First-principles data

When the (100) surface of Hf2CuIn [I4/mmm] (6.6 Å film) is calculated with r2SCAN meta-GGA, the surface energy is 1.79 J/m2.

We ran r2SCAN+D3(BJ) on a sheet of PtInF6 [C2/m] (1 layer) and found that its cleavage energy is 0.26 J/m2.

When a substitutional Ni impurity at the Fe site (Ni$_{\mathrm{Fe}}$) (site 2 of 2) in Fe$_2$CoPt$_3$ [P4/mmm] (25% Ni doping) is calculated with r2SCAN+rVV10, the density of states within about 0.4 eV of the Fermi level is 0.777 states/eV per atom, the spin polarisation near the Fermi level is -60.14 %, the net spin moment of the cell is 16.7 μB and the largest spin moment on one atom is 3.250 μB.

We ran HISS on a (001)-oriented surface of RbHgSbSe$_3$ [P2$_1$/c] (12.6 Å thin film) and found that its electron affinity is 2.62 eV.

We ran HSE06 hybrid DFT on Pb$_2$CdSeTe$_2$ [C2/m] and found that its volume is 31.1 Å³/atom.

When the (100) surface of Sc6CN2 [C2/m] (13.7 Å film) is calculated with GGA-PBEsol, the surface energy is 1.31 J/m2.

When the (11-20) surface of Sc2TeSe [P63/mmc] (7.8 Å film) is calculated with GGA-PBEsol, the surface energy is 0.97 J/m2.

We ran DFT-LDA on a substitutional Ga impurity at the Pb site (Ga$_{\mathrm{Pb}}$) in scrutinyite (lead(IV) oxide) (sublattice concentration 1/8) (remark: doubtful: it includes the strain energy of another functional's geometry) and found that its substitution energy is -0.50 eV.

We ran GGA-PBEsol on In on a lattice site (In$_{\mathrm{Al}}$) in Al (aluminum) [I4/mmm] (sublattice concentration 1/36) and found that its substitution energy is 0.66 eV.

When a substitutional I impurity at the Te site (I$_{\mathrm{Te}}$) (site 2 of 3) in Ti$_2$Pt$_2$Se$_5$Te$_3$ [P3m1] (sublattice concentration 1/9) is calculated with HSE06+D3(BJ) (remark: doubtful: the run may have ended in a false, metastable or unconverged electronic or spin state), the net spin moment of the cell is 0.541 μB and the largest spin moment on one atom is 0.182 μB.

When a (10-10)-oriented surface of KScSe$_2$ [P-3m1] (13.6 Å thin film) is calculated with GGA-PBEsol, the surface energy is 0.44 J/m2.

When a (11-20)-oriented surface of Sc$_3$S$_2$ [R-3m] (7.1 Å thin film) is calculated with optB86b-vdW (remark: doubtful: it includes the strain energy of another functional's geometry), the surface energy is 1.35 J/m2.

We ran r2SCAN meta-GGA on a neutral missing S atom (V$_{\mathrm{S}}$) (site 1 of 2) in Ge$_7$S$_2$SeTe$_4$ [Cm] (42-atom cell, μ$_i$ = μ$_i$(pure element)) (remark: doubtful: it includes the strain energy of another functional's geometry) and found that its formation energy is 1.82 eV.

We ran SevenNet-0+D3(BJ) (machine-learned potential) on Cu$_2$ZnSiO$_4$ [C2/m] and found that its lowest optical phonon at the zone centre (negative if imaginary) is 107.3 cm⁻¹.

We ran DFT-LDA on a neutral In-on-Ti antisite defect (In$_{\mathrm{Ti}}$) (next to 2 In and 10 Ti) in Ti$_5$In [P-62m] (36-atom supercell, In-rich conditions) (remark: doubtful: it includes the strain energy of another functional's geometry) and found that its formation energy is -0.69 eV.

We ran HSE06 hybrid DFT on a substitutional Ag impurity at the Au site (Ag$_{\mathrm{Au}}$) (next to 8 Au and 6 Mg) in Mg$_2$Au$_4$Sn [C2/m] (sublattice concentration 1/24) (remark: doubtful) and found that its density of states within about 0.4 eV of the Fermi level is 0.256 states/eV per atom.

When a neutral Ti-on-Ge antisite defect (Ti$_{\mathrm{Ge}}$) in Ti$_2$VGe$_2$ [P4/mbm] (30-atom simulation cell) is calculated with GGA-PBEsol, the density of states within about 0.4 eV of the Fermi level is 0.732 states/eV per atom.

As measured, KCl (Fm-3m) has a band gap of 8.5 eV. When rock-salt potassium chloride [Fm-3m] is calculated with r2SCAN meta-GGA, the theoretical band gap is 5.82 eV.

We ran r2SCAN meta-GGA on Ca$_2$ZrO$_4$ [Pbam] and found that its theoretical widest gap near the Fermi level is 4.371 eV and its theoretical gap between filled and empty levels is 4.371 eV.

We ran GGA-PBEsol on Bi substituting for Pt (site 4 of 4) in a sheet of Pt4S3Se5 (25% Bi) (remark: doubtful) and found that its net spin moment of the cell is 0.425 μB and its largest spin moment on one atom is 0.080 μB.

When YbNi$_2$Si$_2$ [I4/mmm] is calculated with r2SCAN+SOC, the density of states within about 0.2 eV of the Fermi level is 2.337 states/eV per atom.

When V$_2$In [I4/mmm] is calculated with GGA-PBEsol, the bulk modulus is 147 GPa.

We ran BEEF-vdW on Ca$_2$Rh$_3$PtSn$_4$ [P-4m2] and found that its density of states within about 0.4 eV of the Fermi level is 0.578 states/eV per atom.

We ran r2SCAN+SOC on 5H-CaAlSi [P-6m2] and found that its density of states within about 0.4 eV of the Fermi level is 0.320 states/eV per atom.